Simulation summary

Lu$_2$Mo$_3$O$_{12}$ (lutetium molybdenum oxide) (space group P$\bar{4}$, tetragonal) was studied in r2SCAN+D4, where its computed bandgap equals 3.02 eV.
LiBi2O2Br3 (space group I4/mmm) was studied in r2SCANh, where its computed bandgap equals 2.32 eV.
When CsAgCl2 (Cmcm) is measured, the band gap is 4.17 eV (powder, UV-vis absorption). Within r2SCAN+rVV10, CsAgCl$_2$ (cesium silver chloride) (space group P3$_1$21, trigonal) is found to have a computed bandgap of 2.80 eV.
Within DD-RSH-CAM, NaBeP (sodium beryllium phosphide) (space group P$\bar{6}$m2, hexagonal) is found to have a computed bandgap of 1.58 eV.
Within HSE06, K$_2$CaSnTe$_4$ (potassium calcium tin telluride) (space group I$\bar{4}$2m, tetragonal) is found to have a computed bandgap of 1.76 eV.
RuOsTe$_4$ (ruthenium osmium telluride) (space group P2$_1$/c, monoclinic) was studied in HSE06, where its computed bandgap equals 0.59 eV.
Within LAK, Li$_7$P$_5$ (lithium phosphide) (space group Cm, monoclinic) is found to have a computed bandgap of 1.50 eV.
Sr(OH)F (space group Cm) was studied in r2SCAN+rVV10, where its computed bandgap equals 5.62 eV.